First-principles data

compound & symmetry & system & method & remark & volume [Å³ per atom] & observed \\
\hline
carborundum & P6_3/mmc & - & PBE+D3 & - & 8 & SiC (R3m): volume = 10.33 Å³/atom (diffraction) \\
Sr2ZrTiO6 & I4/m & - & DFT-PBEsol & - & 13 & - \\
RbCu4Te3 & P4/mmm & - & DFT-PBEsol & - & 23 & - \\
VRuO4 & Cmmm & -1.2% uniaxial strain along [001] & DFT-PBE & - & 10 & - \\
ferric niobate & Cmmm & - & PET-OMat-S (machine-learned potential) & not the ground state & 12 & FeNbO4 (P2/c): volume = 10.82 Å³/atom (diffraction) \\
manganous iodide & P-3m1 & at 8 GPa & LDA+U & not the ground state & 26 & - \\
PbGe & P6_3mc & -0.75% biaxial strain in the (11-20) plane & DFT (LDA) & - & 29 & - \\
Lu4PdGe8 & Pmm2 & at 5 GPa & DFT-PBEsol & - & 18 & - \\
GaLuO3 & R3 & - & DFT (r2SCAN) & - & 12 & - \\
rubidium auride & Pm-3m & +0.75% biaxial strain in the (001) plane & DFT-PBE & - & 37 & unstrained RbAu (Pm-3m): volume = 34.41 Å³/atom (293 K, diffraction) \\
Pb5C2Ge3 & I-4m2 & - & DFT-PBE & - & 28 & - \\
ordered Zr0.5Ti0.5O2 & P4/mmm & - & rigid-ion Morse (force field) & - & 11 & - \\